* Y2Ge3 (Immm): r2SCAN meta-GGA V/N 21.8 Å3/atom
* HoCoC (P4_2/mmc): r2SCAN meta-GGA V/N 14.9 Å3/atom
* La2Ru3Ge5 (Ibam): r2SCAN meta-GGA V/N 18.7 Å3/atom
* TiRhAs (Pnma): r2SCAN meta-GGA V/N 14.9 Å3/atom; vs observed: volume = 14.88 Å³/atom (diffraction)
* ScMg2Ni (Cmcm): r2SCAN meta-GGA V/N 18.9 Å3/atom
* Ag16In8Al8TeSe31 (P1): HSEsol V/N 25.7 Å3/atom
* CaSb2Se2F4 (I4/mmm): r2SCAN meta-GGA V/N 16.8 Å3/atom
* LuNi2Si3 (I4/mmm): r2SCAN meta-GGA V/N 14.5 Å3/atom
* Na2Zn2Se3 (C2/c): r2SCAN meta-GGA V/N 23.2 Å3/atom
* La2InSi2 (Pbam): r²SCAN+rVV10 V/N 25.3 Å3/atom
* beta-Mg3As2 (P-3m1): HSE06 hybrid DFT V/N 21.2 Å3/atom; vs observed: Mg3As2 (Pn-3m): volume = 22.70 Å³/atom (diffraction)
* Ag8In3 (C2/m): r2SCAN meta-GGA V/N 18.5 Å3/atom
* BaCu2Ga (R-3m): r2SCAN meta-GGA V/N 22.4 Å3/atom
* thortveitite-type In2Ge2O7 (C2/m): r2SCAN meta-GGA V/N 13.0 Å3/atom; vs observed: volume = 12.54 Å³/atom (diffraction)
* YPdZn (Pnma): r²SCAN+rVV10 V/N 19.1 Å3/atom
* Tm7Ta8AuC16 (P-1): r2SCAN meta-GGA V/N 12.7 Å3/atom